{"formula": "ordered chalcopyrite ZnSnP2", "case": "(110) face, 7.9 Å film", "xc": "DFT (PBEsol)", "ionization potential [eV]": 5.16, "experiment": "ZnSnP2 (I-42d): ionisation energy 5.2 eV"}
{"formula": "NbNO", "sg": "I41md", "case": "(100) face, 3.9 Å film", "xc": "SCAN", "ionization potential [eV]": 7.08}
{"formula": "WSeTe", "sg": "P63mc", "case": "2D sheet, 1 layer", "xc": "rVV10", "remark": "doubtful", "ionization potential [eV]": 4.72}
{"formula": "HfSSe", "sg": "P3m1", "case": "sheet, 3 layers", "xc": "DFT-LDA", "remark": "doubtful", "ionization potential [eV]": 5.70}
{"formula": "ilmenite CdSnO3", "sg": "R-3", "case": "(0001) face, 15.0 Å film", "xc": "DFT (PBEsol)", "ionization potential [eV]": 6.41}
{"formula": "YPO4", "case": "slab cut parallel to the (100) plane, about 10 Å thick, with S for the outermost O", "xc": "r2SCAN meta-GGA", "ionization potential [eV]": 5.73}
{"formula": "Sr2SeS", "sg": "P4/mmm", "case": "(110) face, 9.3 Å film", "xc": "PBE+D3(BJ)", "ionization potential [eV]": 4.51}
{"formula": "sinoite (Si2N2O)", "case": "(110) face, 18.9 Å film", "xc": "r2SCAN meta-GGA", "ionization potential [eV]": 6.94}
{"formula": "MgSiN2", "sg": "P3m1", "case": "(11-20) surface, 6.2 Å film", "xc": "HSE06@PBE", "ionization potential [eV]": 5.91}
{"formula": "polar orthorhombic HfO2", "sg": "Pca21", "case": "(100) face, 7.8 Å film", "xc": "rSCAN", "ionization potential [eV]": 7.52}
{"formula": "ZrTiO4", "sg": "I-4m2", "case": "(100) surface, 7.8 Å film", "xc": "DFT-LDA", "ionization potential [eV]": 7.19}
{"formula": "W2Se3S", "sg": "Cm", "case": "2D sheet, 1 layer", "xc": "vdW-DF", "ionization potential [eV]": 5.53}
{"formula": "Mg2AsI", "sg": "R3m", "case": "(11-20) face, 11.2 Å film", "xc": "HSE06@PBE", "ionization potential [eV]": 5.40}
{"formula": "SnGeTe2", "sg": "Cm", "case": "(010) face, 4.3 Å film", "xc": "HSE06 hybrid DFT", "ionization potential [eV]": 4.61}
{"formula": "MgZnSe2", "sg": "R3m", "case": "(11-20) surface, 6.1 Å film", "xc": "DFT (PBEsol)", "ionization potential [eV]": 5.83}
{"formula": "GeCrTe3", "case": "2D sheet", "xc": "DFT (PBE)", "ionization potential [eV]": 4.86}
{"formula": "Sr4CuCoN4", "sg": "C2/m", "case": "(100) face, 12.4 Å film", "xc": "DFT (PBEsol)", "ionization potential [eV]": 2.03}
{"formula": "Ga2GeTe", "sg": "R3m", "case": "(11-20) surface, 8.3 Å film", "xc": "PBE+D3(BJ)", "ionization potential [eV]": 4.62}
{"formula": "Cd3SSe2", "sg": "Imm2", "case": "(010) face, 12.7 Å film", "xc": "r2SCAN meta-GGA", "ionization potential [eV]": 6.08}
{"formula": "2H-SiC", "sg": "P63mc", "case": "(10-10) surface, 8.0 Å film, hydrogen-capped", "xc": "RPBE", "ionization potential [eV]": 4.93}
{"formula": "MgCdZn2S4", "sg": "P3m1", "case": "(11-20) face, 9.8 Å film", "xc": "DFT (PBEsol)", "ionization potential [eV]": 6.00}
{"formula": "SnSiO4", "sg": "I-4", "case": "(100) face, 10.5 Å film", "xc": "HSEsol", "ionization potential [eV]": 9.29}
{"formula": "HgTe", "case": "slab cut parallel to the (110) plane, about 12 Å thick, with S for the outermost Te", "xc": "DFT (PBEsol)", "ionization potential [eV]": 5.19}
{"formula": "PbSnSe2", "sg": "P4/nmm", "case": "(100) face, 4.3 Å film", "xc": "SCAN", "ionization potential [eV]": 4.94}